Simulation summary

## ZnCd4S3Te2 (space group R3m)
DFT (PBEsol) results
lowest optical phonon at the zone centre (negative if imaginary): 20.39 cm⁻¹

## MoNbB2 (space group Amm2)
r2SCAN+SOC results
formation energy: -0.7 eV per atom

## Zn2CdMg2O5 (space group R-3m), +0.75% uniaxial deformation along [1-100]
DFT (PBEsol) results
volume: 10 Å³ per atom

## GaPd2Sc (space group P4/mmm)
hybrid DFT (HSE06) results
volume: 16 Å³ per atom
experiment: GaPd2Sc (Fm-3m): volume = 15.97 Å³/atom (diffraction)

## zinc-blende gallium nitride, (110)-plane biaxial strain: -2%
RS-DDH results
calculated smallest direct gap: 3.202 eV
experiment: unstrained GaN (sphalerite, F-43m): band gap = 3.27 eV

## In4GeS3 (space group I4/mmm)
DFT (PBEsol) results
remark: without LO-TO splitting
highest zone-center phonon: 211 cm⁻¹

## In7As4Sb3 (space group R3m)
DFT (PBEsol) results
bulk modulus: 49 GPa

## YOH (space group R-3m)
r2SCAN+D3(BJ) results
formation energy: -2.5 eV per atom

## SrLu2S2H4 (space group I4/mmm), +1% uniaxial strain along [100]
HLE17 results
calculated band gap: 1.7 eV

## Ga2AlInP3As (space group Pm)
DFT (PBEsol) results
volume: 22 Å³ per atom

## ZnZr2Sc (space group I-4m2)
vdW-DF results
remark: doubtful: it includes the strain energy of another functional's geometry
formation energy: -0.1 eV per atom

## MgZn3Si2O8 (space group Cm)
r2SCAN+D4 results
electron effective mass: 0.33 electron masses

## hexagonal diamond silicon, +2% (11-20) biaxial strain, out-of-plane dimension fixed
DFT (r2SCAN) results
remark: without LO-TO splitting
highest zone-center phonon: 498 cm⁻¹
experiment: unstrained Si (4-layer polytype, P63/mmc): highest zone-centre phonon = 516 cm⁻¹ (powder, Raman at room temperature)

## Al5PAs3Sb (space group R3m)
DFT (PBEsol) results
transverse speed of sound in a polycrystal: 3.227 km/s
elastic Debye temperature: 373.2 K

## NaCsPH (space group P3m1), 2 GPa
DD-r2SCANH results
calculated band gap: 3.0 eV

## SnInAg (space group Amm2)
PET-OMat-S (machine-learned potential) results
remark: doubtful: it relaxed to a cell whose proportions differ from the given one's by over 8%
volume: 24 Å³ per atom

## In4AsN2P (space group Cm)
DFT-LDA results
volume: 20 Å³ per atom

## TlCaSCl (space group R3m)
DFT-LDA results
volume: 26 Å³ per atom

## Sr3STe2 (space group P-3m1)
hybrid DFT (HSE06) results
calculated band gap: 2.4 eV

## LuSbO4 (space group I41/a)
HISS results
volume: 12 Å³ per atom

## LuCs3BrCl5 (space group P1)
PET-MAD-S 1.6 (machine-learned potential) results
bulk modulus: 13 GPa

## BaS2 (barium disulfide) (space group Immm), (010)-plane biaxial strain: +3.6%
AM05 results
energy relative to the unstrained cell: 12.59 meV/atom
mean in-plane stress, positive in tension: 1.780 GPa

## CoZn2MnSe4 (space group P-42m), +0.75% uniaxial deformation along [001]
DFT (PBEsol) results
remark: doubtful
density of states within about 0.2 eV of the Fermi level: 0.569 states/eV per atom
spin polarisation near the Fermi level: 100 %
largest spin moment on one atom: 3.364 μB
energy relative to the unstrained cell: 0.240 meV/atom
uniaxial stress, positive in tension: 0.263 GPa

## Mg2Cd4STe5 (space group P3m1)
DFT (PBEsol) results
electron effective mass: 0.10 electron masses